DFT results

intermetallic Co5Ni3Pt2 [Amm2, no. 38], shear strain of +4.5% between the [010] and [001] directions
functional: HSEsol
net magnetic moment μ: 1.34 μ_B/atom

BeCN2 [I-42d]
functional: LAK
average volume per atom: 9.5 A^3/atom

ZrTiMo2Si2 (zirconium titanium molybdenum silicide) [Pmn21, no. 31], cell parameters taken from HfZrMo2Si2
functional: r2SCAN
elastic-constant Debye temperature TD: 500.0 K

Ag3AsO4 [C2/c, no. 15]
functional: SevenNet-0 (machine-learned potential)
formation energy from the elements: -0.66 eV per atom
experiment: Ag3AsO4 (P-43n): formation enthalpy -634 kJ/mol (at 298 K)

TiGeO4 [I-4m2, no. 119]
functional: PBEsol
calculated electronic band gap: 2.51 eV

Ba2Pd3As3 [Immm]
functional: vdW-DF3-opt1
D(E) averaged from about 0.4 eV below to about 0.4 eV above EF: 0.392 states/eV per atom

Hf2S3 (hafnium sulfide) [C2/m, no. 12]
functional: PBEsol
formation energy from the elements: -1.66 eV per atom

UPd5Al2 [I4/mmm]
functional: HSE06
calculated electronic band gap: 0.00 eV